Calculated properties

HSE06 run on kesterite-type CZTSe, under uniaxial strain of -2% in the [100] direction finished: calculated lowest direct band-gap energy E_dir = 0.771 eV [experiment: unstrained Cu2ZnSnSe4 (I-4): band gap = 1.0 eV (direct)]
rMS-RPBEl run on AgCuHgSnTe4 [I-4, no. 82] finished: calculated energy gap = 0.00 eV
r2SCAN run on Pd4Cd3 [R-3, no. 148] (remark: doubtful: the cell is unstable against strain in DFT) finished: C11 = 200.6 GPa, C12 = 109.2 GPa, C13 = 84.58 GPa, C33 = 232.0 GPa, C44 = 15.57 GPa
revTPSS run on NbAu2 [P6/mmm] finished: cell volume per atom = 16.9 Å^3/atom [experiment: volume = 16.89 Å³/atom (diffraction)]
HSE06 run on Ta2Ru4CoNi [P4/mmm, no. 123], -3% strain along [001], no Poisson relaxation finished: electronic density of states near the Fermi level (within about 0.2 eV) = 0.594 states/eV per atom
OFR2 run on Co2PdCu2 [C2/m, no. 12], ++− spin pattern finished: largest on-site spin moment = 1.677 Bohr magnetons, relative energy vs. the run started with all spins parallel = 152.0 meV per Co atom
WC run on Sr2PtNi3 [R-3m, no. 166] finished: E_form = -0.25 eV per atom
r2SCAN run on Sc6SiTe4S [C2/m, no. 12] finished: calculated density = 4.933 g/cm3, average nearest-neighbor distance = 2.720 Å, cell parameter a = 6.998 Å, lattice constant b = 12.34 Å, c-axis length = 6.993 Å, angle between the a and c axes of the conventional cell = 110.5 °
PBEsol run on YSc4GaN6 [P2/m, no. 10], under uniaxial strain of +4.5% in the [100] direction finished: strain-induced change in total energy = 21.40 meV per atom, uniaxial stress (tension positive) = 12.93 GPa
HSE06+D3(BJ) run on HoSBr [Pmmn, no. 59], lattice fixed to that of HoSI finished: net magnetic moment μ = 1.33 μB/atom
PBEsol run on L10 NiFe [P4/mmm], +2.25% uniaxial strain along [110] finished: electronic density of states near the Fermi level (within about 0.2 eV) = 0.649 states/eV per atom, ⟨vF⟩ = 4.558 10⁵ m/s, near-EF spin polarization = -31.59 %, largest on-site spin moment = 2.559 Bohr magnetons, strain-induced change in total energy = 2.454 meV per atom, uniaxial stress (tension positive) = 3.378 GPa [experiment: unstrained Fe0.5Ni0.5 (alloy, Fm-3m): ordered moment = 2.6 μB (for Fe, neutron diffraction and magnetometry)]
DD-r2SCANH run on C14H4Se12 [P-1] finished: calculated energy gap = 2.19 eV
HSE06@PBE run on Hf3ZrO8 [P-4m2, no. 115], ε_biax = -3% in the (110) plane finished: calculated energy gap = 6.04 eV
revTPSS run on SrZrTi2O7 [C2] finished: electron band mass = 2.06 m₀
HSE12s run on SrLa2Te2F4 [I4/mmm, no. 139], under uniaxial strain of +2% in the [001] direction finished: calculated lowest direct band-gap energy E_dir = 1.319 eV
EV93 run on BaCaAl4O8 [Pm], -0.75% biaxial strain in the (100) plane finished: threshold energy for strong absorption (10 per micrometer) = 5.855 eV, optical reflectivity at a wavelength of 589 nm = 8.824 %, n(589 nm) = 1.845, k at 589 nm = 0.000, n(193 nm) = 2.233, k at 193 nm = 0.253
LDA run on TiPtRu2Si4 [Pm, no. 6] (remark: doubtful: it includes the strain energy of another functional's geometry) finished: E_form = -0.64 eV per atom
PBEsol run on LaPtInO6 [P312, no. 149] finished: cell volume per atom = 14.1 Å^3/atom
PBEsol run on TiSiO4 [Cmmm] (remark: without LO-TO splitting) finished: ω_max(Γ) = 849 1/cm
PBEsol+SOC run on UPdSb2 [P4/nmm, no. 129] finished: calculated energy gap = 0.00 eV
SevenNet-l3i5 (machine-learned potential) run on FeCr2S4 (iron chromium sulfide) [Fd-3m, no. 227] (remark: not the ground state) finished: cell volume per atom = 16.5 Å^3/atom [experiment: volume = 17.85 Å³/atom (diffraction)]
r2SCAN run on AgO [P21/c] finished: cell volume per atom = 13.5 Å^3/atom [experiment: volume = 13.33 Å³/atom (diffraction)]
PBEsol+DMFT run on Hf2NbVN4 [P-1, no. 2], P-1-type order, 80% pairs of dissimilar atoms finished: largest screened d-shell local moment in the paramagnetic phase = 0.291 Bohr magnetons, max. d-shell μ_inst = 1.776 Bohr magnetons, quasiparticle mass enhancement = 1.366
v2-sregTM run on Mn5Ga2Al [I4/mmm, no. 139] (remark: not the ground state) finished: net magnetic moment μ = 1.21 μB/atom